Calculations on Rb2CuCl2Br2 (P21/c, no. 14) with Hartree-Fock (remark: doubtful) yield a computed width of the largest electronic gap close to EF of 11.77 eV and a computed ε(lowest unoccupied) − ε(highest occupied) of 11.77 eV. In the lab, Rb2CuCl2Br2 (Cmce) shows an optical gap of 1.88 eV (powder, called the band gap by the source).
Calculations on SrCa4Ag2 (P21/m, no. 11) with hybrid DFT (HSE06) yield a mean density of states in a window of roughly ±0.4 eV centred on EF of 0.688 states/eV per atom.
With hybrid DFT (HSE06), we obtain for the (11-20) surface of ZnO (R3m) (6.4 Å film) a mean nearest-neighbour distance of 1.903 angstrom, a slab thickness d between the centres of the outermost atoms of 4.860 angstrom and a minimum atomic pair distance r_min of 1.856 angstrom.
With DFT-PBEsol, we obtain for neutral N_i in Ti5Ru4Cu (P4/m, no. 83) (relative to the pure elements, supercell of 30 atoms) a defect formation energy of -1.42 eV.
With DFT (r2SCAN), we obtain for the (11-20) surface of Sc4InGeC2 (P-6m2) (6.6 Å film) a γ_surf of 1.43 J m⁻².
Calculations on Zr_W in hexagonal tungsten disilicide (P6222, no. 180) (16.7% Zr-doped) with hybrid DFT (HSE06) yield a computed ε(lowest unoccupied) − ε(highest occupied) of 0.000 eV.
Calculations on a (11-20)-oriented surface of Pt3Pd2Zn4 (P-3m1, no. 164) (slab thickness = 8.5 Å) with DFT-PBEsol yield a mean density of states in a window of roughly ±0.2 eV centred on EF of 0.348 states/eV per atom.
With DFT (r2SCAN), we obtain for neutral Al_As (site 4 of 4) in GaAl3As4 (P3m1, no. 156) (relative to the pure elements, supercell of 32 atoms) (remark: doubtful) a defect formation energy of 3.81 eV.
With PBEsol+SOC, we obtain for neutral V_In (site 1 of 6) in In6P4AsSb (P3m1, no. 156) (simulation box of 36 atoms) (remark: doubtful: the moment doesn't fit the electron count, so bands are partly filled on this k-mesh) a total spin moment per cell of 1.699 μ_B, a maximum spin magnetic moment on a single atom of 0.177 μ_B and a max. abs. orbital moment on a single atom of 0.006 μ_B.
With DFT (LDA), we obtain for Sn_In (site 7 of 8) in In8P4As3Sb (Cm, no. 8) (1 of 16 replaced) a computed ε(lowest unoccupied) − ε(highest occupied) of 0.000 eV.
Calculations on paramontroseite vanadium dioxide with PBEsol+DMFT yield a maximum dynamically screened moment of a d shell in the paramagnetic state of 0.706 μ_B and a largest instantaneous d-electron local moment of 1.587 μ_B.
Calculations on W substituting for V in VPt4 (C2/m) (1 in 6) with DFT (r2SCAN) yield a mean density of states in a window of roughly ±0.4 eV centred on EF of 1.043 states/eV per atom.
Calculations on a two-dimensional crystal of Re2SSeTe2 (P-1, no. 2) (layer number N = 1) with r2SCAN+D3(BJ) yield an ionization energy of 5.14 eV.
With DFT (r2SCAN), we obtain for a (1 1 0)-oriented surface of Ti3NSe (Cmcm, no. 63) (slab thickness = 6.1 Å) a workfunction of 3.59 eV.
With PET-MAD-S 1.6 (machine-learned potential), we obtain for In3BiTe (P21/m, no. 11) (remark: doubtful: it relaxed to a cell whose proportions differ from the given one's by over 8%; without LO-TO splitting) a highest-frequency Γ mode without LO–TO splitting of 136 cm^-1.
With DFT (LDA), we obtain for Mo2CrWMn2Al2 (P-4m2) (remark: doubtful) a mixing enthalpy with respect to F-43m MoCrMnAl and F-43m MoWMnAl of 8.260 meV/atom.
With DFT (r2SCAN), we obtain for Zn_Ga (next to 1 Ga and 3 Pt) in Y3PtGa3 (P-1, no. 2) (1 of 12 replaced) a substitution energy of 0.64 eV.
Calculations on Ni substituting for Co in Ta3Co (Pm-3n) (1 in 8) with DFT (r2SCAN) yield a length of lattice vector a of 5.052 angstrom, an avg. dopant–NN distance (12 neighbors) of 2.836 angstrom and a volume change per atom of 0.129 %.
With DFT-PBEsol, we obtain for neutral V_Sn (site 1 of 2) in AuSn2Sb (R3m, no. 160) (simulation box of 28 atoms) an average outward displacement of the defect's nearest neighbors of -0.740 angstrom and a maximum atomic displacement in the host lattice of 1.125 angstrom.
With MEAM (force field), we obtain for WNi3 (I4/mmm, no. 139) a Voigt–Reuss–Hill shear modulus of 95.05 GPa, a VRH Young's modulus of 259.3 GPa, a c11 of 375.9 GPa, a c12 of 319.7 GPa, a c13 of 259.5 GPa and a c33 of 431.5 GPa.
Calculations on neutral V_W (next to 4 Ti and 4 W) in TiTaW2 (P-3m1, no. 164) (relative to the pure elements, supercell of 36 atoms) with rev-vdW-DF2 (remark: doubtful: it includes the strain energy of another functional's geometry) yield a defect formation energy of 3.70 eV.
Calculations on neutral S_i in La6GeAs3S2 (P-1, no. 2) (simulation box of 36 atoms) with hybrid DFT (HSE06) yield a mean density of states in a window of roughly ±0.4 eV centred on EF of 0.211 states/eV per atom.
With DFT (r2SCAN), we obtain for TlCdAsBr6 (P312) a mean atomic volume of 34.5 Å3/atom.
Calculations on Mg4Au3Cu (R-3m, no. 166) with BEEF-vdW yield a mean density of states in a window of roughly ±0.2 eV centred on EF of 0.285 states/eV per atom.
Calculations on La_Ba in Ba2Au (I4/mmm, no. 139) (1 of 18 replaced) with hybrid DFT (HSE06) yield a substitution energy of 0.17 eV.
With PET-OMat-S (machine-learned potential), we obtain for a neutral Si interstitial in Rb2SiAs2 (Ibam) (30-atom cell, from the pure elements) a defect formation energy of 1.67 eV.
Calculations on neutral V_Ni in nickel disilicide (Fm-3m, no. 225) (simulation box of 24 atoms) with DFT-PBEsol yield a mean density of states in a window of roughly ±0.4 eV centred on EF of 0.288 states/eV per atom.
With optB88-vdW, we obtain for HfIrSn (F-43m, no. 216) a computed E_gap of 0.00 eV.
With hybrid DFT (HSE06), we obtain for Ge2Si (P2/m, no. 10) a computed smallest direct gap of 1.102 eV.
With PET-OMat-S (machine-learned potential), we obtain for AgCu4Al2 (I4/mmm) (remark: without LO-TO splitting) a highest-frequency Γ mode without LO–TO splitting of 281 cm^-1.
With DFT-PBEsol, we obtain for Sc6Zr3SO2 (C2/m) an enthalpy of formation of -1.28 eV per atom.
Calculations on Sr3Co2O4Cl2 (I4/mmm, no. 139) with hybrid DFT (HSE06) yield a computed E_gap of 0.00 eV.